Calculated properties

ordered Hf0.5Ti0.5O2 (I41/a) by WC -> V/N 10.5 Å^3/atom
Sr5Sb2PO12 (P-1) by DFT (PBE) -> V/N 14.1 Å^3/atom
lanthanum aluminum germanide (I41md) by SevenNet-0 (machine-learned potential) -> V/N 23.7 Å^3/atom [expt.: volume = 23.23 Å³/atom (diffraction)]
HfZrN2Cl2 (R3m) by MACE-MPA-0+D3(BJ) (machine-learned potential) -> V/N 17.3 Å^3/atom
Y2Sc2AlPN4 (Imm2) by DFT (PBEsol) -> V/N 14.2 Å^3/atom
Al5P3As2 (Imm2) by MACE-MPA-0 (machine-learned potential) -> V/N 21.7 Å^3/atom
tetragonal SrZrO3 (I4/mcm) by DFT (PBEsol) -> V/N 13.7 Å^3/atom [expt.: SrZrO3 (Pnma): volume = 13.79 Å³/atom (diffraction)]
HfTiVN3 (P3m1) by PET-OMat-S (machine-learned potential) -> V/N 10.1 Å^3/atom
LaSO (Cmce) by DFT (PBEsol) -> V/N 18.8 Å^3/atom [expt.: volume = 19.43 Å³/atom (diffraction)]
ordered Mg0.2Zn0.8S0.8Se0.2 (R3m) by DFT (PBE) -> V/N 21.4 Å^3/atom
MnIn2O4 (Fd-3m) by DFT (PBEsol) (remark: not the ground state) -> V/N 13.1 Å^3/atom
LaIr2As2 (P4/nmm) by DFT (PBE) -> V/N 19.0 Å^3/atom